First-principles data

Task: estimate the MACE-MPA-0 (machine-learned potential) result for beta-cristobalite silicon dioxide (I$\bar{4}$2d, #122).
Answer: formation energy from the elements -2.98 eV atom⁻¹
Experimentally, SiO2 (low quartz (α), P3121) has a formation enthalpy of -910.7 kJ/mol (298 K).

Q: What does MS2 give for fluorite-type stannic oxide?
A: The theoretical direct gap E$_{g}$,dir is 1.770 eV.
In experiments on SnO2 (P42/mnm), the band gap is 3.6 eV (300 K, optical).